With r2SCAN+U fit to orders, Monte Carlo, we obtain for bismuth manganite (#15) (transition: Curie) a Curie temperature by the fit to orders of 273 K. As measured, BiMnO3 (C2/c) has a Curie temperature of 100 K (roughly, by magnetometry, on a single crystal).
With r2SCAN+D4, we obtain for H$_{2}$PO$_{2}$Cl (#1) an energy of formation of -1.23 eV per atom.
With DFT-PBE, we obtain for rutile tungsten dioxide (#136) (without spin polarization) a bulk modulus of 289 GPa.
With DFT-HSE06, we obtain for lithium sulfide (#186) a volume of 15.1 Å³ per atom. Measurements on Li2S (Fm-3m) find a volume of 15.62 Å³/atom (diffraction).
With DFT-r2SCAN, we obtain for Zr2Ta2Os7Ga3 (R-3m) a net moment of 0.00 μB per atom.
Calculations on beta-platinum(II) iodide with r2SCAN+D4 yield a density of 7.48 g/cm³. In experiments on PtI2 (P21/c), the density is 7.65 g/cm³.
With r2SCAN+rVV10, we obtain for CsLuI$_{2}$Cl$_{2}$ (#13) a volume of 41.3 Å³ per atom.
Calculations on Gd3Mg (I4/mmm) with DFT-r2SCAN yield a largest atomic moment of 7.78 μB, a magnetisation of 2.30 T, a size of the spin polarisation at Fermi level of 16 % and a lead of parallel spins over the best other order of 12 meV per magnetic atom.
With DFT-r2SCAN, we obtain for calcium magnesium carbonate (#14) an energy of formation of -2.29 eV per atom. As measured, CaMg(CO3)2 (dolomite, R-3) has a formation enthalpy of -2326.3 kJ/mol (298 K).
With r2SCAN+U, we obtain for Cs$_{3}$Mn$_{4}$F$_{16}$ (#2) (remark: the magnetic order is undecided) a net moment of 0.65 μB per atom.
With HSE06+D3, we obtain for ferric oxide (#12) a net moment of 0.00 μB per atom. When Fe2O3 (γ, defect spinel, Fd-3m) is measured, the saturation moment per atom is 0.472 μB (4.2 K).
Calculations on ThNbAsH (#129) with DFT-PBEsol yield a net moment of 0.00 μB per atom.
With DFT-r2SCAN, we obtain for KRh$_{2}$Sb$_{2}$ (#139) (without spin polarization) a bulk modulus of 40 GPa.
Calculations on double perovskite Ba$_{2}$ScOsO$_{6}$ with DFT-PBE yield a largest atomic moment of 1.18 μB, a magnetisation of 0.00 T, a size of the spin polarisation at Fermi level of 0.0 % and a lead of parallel spins over the best other order of -131 meV per magnetic atom.
With DFT-r2SCAN, we obtain for Br2 F4 Li1 Os1 (I4/m) a largest atomic moment of 1.30 μB, a magnetisation of 0.00 T and a lead of parallel spins over the best other order of -27.1 meV per magnetic atom.
Calculations on K2ZrSe3 (C2/c) with DFT-PBE yield a volume of 33.4 Å³ per atom.